Simulation summary

PBEsol run on BeZn3O4 in P-4m2 (remark: doubtful) finished: static relative permittivity = 10.0
vdW-DF-C09 run on Hf2ZrMoSe8 in C2/m (remark: not the ground state) finished: magnetic moment per atom = 0.11 Bohr magnetons per atom
MACE-MPA-0 (machine-learned potential) run on ScTiPt4Al2 in P4/mmm (remark: doubtful: it relaxed to a cell whose proportions differ from the given one's by over 8%) finished: elastic constant C44 = 78.20 GPa, isotropic Poisson ratio (VRH) = 0.380, polycrystalline longitudinal sound velocity = 4.404 km/s, transverse sound velocity vt of the polycrystalline aggregate = 1.936 km/s, Debye characteristic temperature from elastic data = 260.1 K
PBEsol run on YbCo2 in Fd-3m (remark: doubtful) finished: volume = 14.3 Å³/atom [measured: volume = 15.04 Å³/atom (diffraction)]